DFT results

Task: estimate the HSE06@PBE result for SiGeS4O12 in P-1.
Answer: theoretical band gap 5.65 eV

Task: estimate the DFT (LDA) result for the (11-20) surface of CoNiSi2As2 in R3m (6.1 Å film) (remark: doubtful: it includes the strain energy of another functional's geometry).
Answer: γ_surf 1.08 J/m^2

Task: estimate the PET-OMat-S (machine-learned potential) result for BaHfSbBi in R3m.
Answer: formation energy -0.58 eV/atom

Q: What does r2SCAN+SOC give for L12 TiPt3 in Pm-3m?
A: The theoretical band gap is 0.00 eV.

Q: What does revPBE give for Si3Ge3N8 in R-3m?
A: The hole effective mass (harmonic mean over directions) is 0.661 m_e.

Q: What does GFN1-xTB (tight binding) give for a neutral Se-on-W antisite defect (next to 2 S and 4 Se) in W3NbS4Se4 in Pm (24-atom cell)?
A: The DOS within ~0.4 eV of EF is 0.431 states/eV per atom.

Q: What does HSE06@PBE give for indium monotelluride (InTe) in R3m?
A: The theoretical band gap is 0.66 eV.
In the lab, InTe (I4/mcm) shows a band gap of 0.22 eV (polycrystal, optical absorption).

Task: estimate the DFT (LDA) result for the (001) surface of C49 titanium disilicide in Cmcm (3.6 Å film) (remark: doubtful).
Answer: DOS within ~0.2 eV of EF 0.729 states/eV per atom

Q: What does DFT (PBEsol) give for the (100) surface of TiNiSi2 in Pmn21 (3.8 Å film) (remark: doubtful: it includes the strain energy of another functional's geometry)?
A: The γ_surf is 1.75 J/m^2.

Q: What does DFT (PBEsol) give for a neutral vacancy on the Al sublattice in C15 Al2Ca (24-atom cell)?
A: The DOS within ~0.4 eV of EF is 0.501 states/eV per atom.

Q: What does DFT (PBEsol) give for the (100) surface of orthorhombic platinum silicide in Pnma (8.4 Å film)?
A: The average nearest-neighbour interatomic distance is 2.386 Å, the z_max − z_min of the slab's atomic positions is 7.317 Å and the shortest nearest-neighbor distance is 2.347 Å.

Q: What does DFT (r2SCAN) give for Al4CuRu in R-3m?
A: The DOS within ~0.4 eV of EF is 0.373 states/eV per atom.

Q: What does WC give for gamma-titanium aluminide in P4/mmm?
A: The DOS within ~0.2 eV of EF is 0.921 states/eV per atom and the mean carrier speed at the Fermi energy is 3.628 10⁵ m/s.

Q: What does optB88-vdW give for PtTiSe4 in P-3m1?
A: The DOS within ~0.4 eV of EF is 0.300 states/eV per atom, the G_VRH is 24.28 GPa, the Hill Young's modulus EH is 60.90 GPa, the elastic tensor component C11 is 126.3 GPa, the elastic tensor component C12 is 37.82 GPa and the elastic tensor component C13 is 21.41 GPa.

Task: estimate the DFT (PBE) result for Sn2ZnMg3O8 in R-3m.
Answer: calculated density 5.090 g/cc, average nearest-neighbour interatomic distance 2.027 Å, lattice parameter along the a axis 6.159 Å, c lattice constant 15.01 Å, average nearest-neighbor distance around Zn (CN = 6) 2.129 Å and average nearest-neighbor distance around Mg (CN = 6) 2.106 Å

Q: What does DFT (PBE) give for delta-Al3Ni2 in P-3m1?
A: The V/N is 13.9 A^3/atom.

Task: estimate the DFT (PBE) result for the (001) surface of γ-LiFeO2 in I41/amd (4.2 Å film) (remark: not the ground state).
Answer: vacuum work function 4.85 eV

Q: What does DFT (PBEsol) give for MgZnHg6SeSTe6 in R3m?
A: The formation energy is -0.26 eV/atom.

Task: estimate the DFT (PBE) result for Sc2YN3 in Immm (remark: without LO-TO splitting).
Answer: maximum zone-center phonon frequency (no LO-TO splitting) 534 cm^-1

Q: What does DFT (PBE) give for an isolated sheet of B2PN?
A: The ionization potential (IP) is 4.91 eV.

Q: What does DFT (PBE) give for a neutral monovacancy in simple cubic germanium (32-atom cell, from the pure elements)?
A: The ΔEf is 0.57 eV.
When Ge (Fd-3m) is measured, the vacancy formation energy is 2.01 eV.

Q: What does PET-MAD-S 1.6 (machine-learned potential) give for ordered W0.5Mo0.5N in P3m1?
A: The B0 is 242 GPa.

Q: What does DFT (PBE) give for the (001) surface of γ-CuTi (17.5 Å film)?
A: The DOS within ~0.2 eV of EF is 0.948 states/eV per atom.

Task: estimate the DFT (r2SCAN) result for CsKPdBr4 in Pmmm.
Answer: theoretical largest gap near EF 1.949 eV and theoretical occupied-unoccupied gap 1.571 eV